DFT results

We ran GGA-PBEsol on ThGeSe in I4/mmm and found that its Hill-averaged shear modulus GH is 54.80 GPa, its aggregate Young's modulus Y (VRH) is 138.8 GPa, its elastic stiffness coefficient c11 is 167.9 GPa, its elastic stiffness coefficient c12 is 69.04 GPa, its elastic stiffness coefficient c13 is 66.38 GPa and its elastic stiffness coefficient c33 is 154.8 GPa.
When Y₂Sc₃InN₆ in P3m1 is calculated with SevenNet-l3i5 (machine-learned potential), the Hill-averaged shear modulus GH is 104.6 GPa, the aggregate Young's modulus Y (VRH) is 262.4 GPa, the elastic stiffness coefficient c11 is 326.7 GPa, the elastic stiffness coefficient c12 is 111.3 GPa, the elastic stiffness coefficient c13 is 98.72 GPa and the elastic stiffness coefficient c33 is 329.0 GPa.
We ran GGA-PBEsol on ZnO in R3̄m (in the NiO lattice) and found that its Hill-averaged shear modulus GH is 96.78 GPa, its aggregate Young's modulus Y (VRH) is 262.3 GPa, its elastic stiffness coefficient c11 is 425.1 GPa, its elastic stiffness coefficient c12 is 233.9 GPa, its elastic stiffness coefficient c13 is 246.9 GPa and its elastic stiffness coefficient c33 is 408.2 GPa. In experiments on unstrained ZnO (P63mc), the Young's modulus is 119 GPa (ceramic, 298 K, 0.5% porosity). In experiments on unstrained ZnO (zincite, P63mc), the shear modulus is 44.2 GPa (polycrystal, 298 K, 99% dense, ultrasonic interferometry).
When monoclinic RbH₂PO₄ in P2₁/c is calculated with GGA-PBE, the Hill-averaged shear modulus GH is 10.04 GPa and the aggregate Young's modulus Y (VRH) is 26.15 GPa.
We ran PET-OMat-S+D3(BJ) (machine-learned potential) on CdHgI₄ in P4̄m2 and found that its Hill-averaged shear modulus GH is 5.84 GPa, its aggregate Young's modulus Y (VRH) is 15.37 GPa, its elastic stiffness coefficient c11 is 30.64 GPa, its elastic stiffness coefficient c12 is 5.02 GPa, its elastic stiffness coefficient c13 is 10.74 GPa and its elastic stiffness coefficient c33 is 14.96 GPa.
When Ag₂LaPS₄ in C2/m is calculated with PET-OMAD-S (machine-learned potential), the Hill-averaged shear modulus GH is 24.56 GPa, the aggregate Young's modulus Y (VRH) is 65.81 GPa, the ν_VRH is 0.340, the polycrystalline longitudinal sound velocity is 4.263 km/s, the aggregate shear-wave velocity VS is 2.101 km/s and the elastic-constant Debye temperature TD is 262.4 K.
We ran revPBE+D3(BJ) on AgO₄I in I4̄2m and found that its Hill-averaged shear modulus GH is 7.00 GPa, its aggregate Young's modulus Y (VRH) is 19.70 GPa, its elastic stiffness coefficient c11 is 48.68 GPa, its elastic stiffness coefficient c12 is 46.89 GPa and its elastic stiffness coefficient c13 is 24.24 GPa.
We ran r²SCAN on Sr₃MgO₄ in P4/mmm and found that its Hill-averaged shear modulus GH is 61.71 GPa, its aggregate Young's modulus Y (VRH) is 152.4 GPa, its elastic stiffness coefficient c11 is 176.8 GPa, its elastic stiffness coefficient c12 is 60.61 GPa and its elastic stiffness coefficient c13 is 50.47 GPa.
When KCdBi in P4/nmm is calculated with GGA-PBEsol, the Hill-averaged shear modulus GH is 10.73 GPa, the aggregate Young's modulus Y (VRH) is 27.70 GPa, the elastic stiffness coefficient c11 is 44.37 GPa, the elastic stiffness coefficient c12 is 13.93 GPa, the elastic stiffness coefficient c13 is 13.11 GPa and the elastic stiffness coefficient c33 is 32.00 GPa.
We ran LDA on Sn₃SeTe₂ in P3̄m1 and found that its Hill-averaged shear modulus GH is 33.20 GPa, its aggregate Young's modulus Y (VRH) is 82.61 GPa, its elastic stiffness coefficient c11 is 97.00 GPa, its elastic stiffness coefficient c12 is 24.81 GPa, its elastic stiffness coefficient c13 is 40.98 GPa and its elastic stiffness coefficient c33 is 76.63 GPa.
When ZrGeO₄ in Pmc2₁ is calculated with rigid-ion Morse (force field) (remark: doubtful: it relaxed to a cell whose proportions differ from the given one's by over 8%), the Hill-averaged shear modulus GH is 97.43 GPa, the aggregate Young's modulus Y (VRH) is 248.2 GPa, the ν_VRH is 0.274, the polycrystalline longitudinal sound velocity is 7.544 km/s, the aggregate shear-wave velocity VS is 4.210 km/s and the elastic-constant Debye temperature TD is 618.8 K.
We ran GFN1-xTB (tight binding) on face-centered cubic W (remark: doubtful: the cell is unstable against strain in DFT) and found that its Hill-averaged shear modulus GH is 25.99 GPa, its aggregate Young's modulus Y (VRH) is 75.69 GPa, its elastic stiffness coefficient c11 is 289.4 GPa, its elastic stiffness coefficient c12 is 285.6 GPa, its elastic stiffness coefficient c44 is 77.61 GPa and its ν_VRH is 0.456. In experiments on W (Im-3m), the Poisson's ratio is 0.29 (wire). In experiments on W (bcc alpha-W, Im-3m), the shear modulus is 152.5 GPa (surface Brillouin spectroscopy). In experiments on W (bcc, Im-3m), the Young's modulus is 410 GPa.
When HfSiGe₂ in Pm is calculated with PET-OMat-S (machine-learned potential) (remark: doubtful), the Hill-averaged shear modulus GH is 27.31 GPa, the aggregate Young's modulus Y (VRH) is 73.95 GPa, the ν_VRH is 0.354, the polycrystalline longitudinal sound velocity is 4.168 km/s, the aggregate shear-wave velocity VS is 1.982 km/s and the elastic-constant Debye temperature TD is 240.5 K.
When NiCo₂TiAl₂ in P4̄m2 is calculated with SevenNet-0 (machine-learned potential), the Hill-averaged shear modulus GH is 37.57 GPa, the aggregate Young's modulus Y (VRH) is 102.3 GPa, the elastic stiffness coefficient c11 is 163.5 GPa, the elastic stiffness coefficient c12 is 78.48 GPa, the elastic stiffness coefficient c13 is 121.7 GPa and the elastic stiffness coefficient c33 is 150.3 GPa.
We ran SevenNet-0+D3(BJ) (machine-learned potential) on In₂Ga₆Se₅S₃ in P3m1 and found that its Hill-averaged shear modulus GH is 14.64 GPa, its aggregate Young's modulus Y (VRH) is 37.90 GPa, its elastic stiffness coefficient c11 is 77.93 GPa, its elastic stiffness coefficient c12 is 29.79 GPa, its elastic stiffness coefficient c13 is 10.73 GPa and its elastic stiffness coefficient c33 is 40.41 GPa.
When MgAg₂SiS₄ in I4̄ is calculated with SevenNet-0 (machine-learned potential), the Hill-averaged shear modulus GH is 13.60 GPa, the aggregate Young's modulus Y (VRH) is 37.47 GPa, the elastic stiffness coefficient c11 is 67.26 GPa, the elastic stiffness coefficient c12 is 46.34 GPa, the elastic stiffness coefficient c13 is 44.45 GPa and the elastic stiffness coefficient c33 is 58.41 GPa.